According to DFT-LDA, monoclinic NiPtV2Si4 in Pm has a computed Eg of 0.00 eV.
According to hybrid DFT (HSE06), trigonal ScGe2SbSe5 in P3m1 has a computed Eg of 0.95 eV.
According to DFT (r2SCAN), PbGeSi4 in Imm2 has a computed Eg of 0.21 eV.
At the DFT (PBEsol) level, hexagonal In2SrAs2 in P63/mmc shows a computed Eg of 0.00 eV.
According to HSE03, a two-dimensional structure of GaInS3 has a computed Eg of 1.59 eV.
At the revPBE level, orthorhombic MnB4 in Pnnm (without spin polarization) shows a computed Eg of 0.00 eV.
According to DFT-LDA, SnSi7 in Cm (on the lattice of SnGe7) has a computed Eg of 0.32 eV.
According to HSE06@PBE, monoclinic ordered WS1.5Se0.5 in Cm (uniaxially strained by -1% along [010]) has a computed Eg of 1.35 eV.
At the WC level, rhombohedral Co9WTa2 in R3m (uniaxially strained by +1.5% along [0001], zero transverse strain) shows a computed Eg of 0.00 eV.
At the hybrid DFT (HSE06) level, hexagonal SnMgO2 in P-6m2 shows a computed Eg of 0.00 eV.
According to HSE06@PBE, tetragonal InLiO2 has a computed Eg of 3.06 eV. When InLiO2 (I41/amd) is measured, the band gap is 4.0 eV (tetragonal, powder, UV-vis diffuse reflectance).
At the DFT (PBEsol) level, rhombohedral TlCsH2 in R-3m shows a computed Eg of 0.00 eV.
According to PBEsol+D3(BJ), hexagonal Hg3Ba3As2P in P-6 has a computed Eg of 0.00 eV.
At the DFT (PBE) level, trigonal Ti2HfSi3C6 in P31m shows a computed Eg of 1.11 eV.
According to DFT-LDA, monoclinic GaAgCl2Br2 in C2/m has a computed Eg of 0.96 eV.
According to GW (G0W0@PBE), monoclinic GaInSc2S6 in Cm has a computed Eg of 2.51 eV.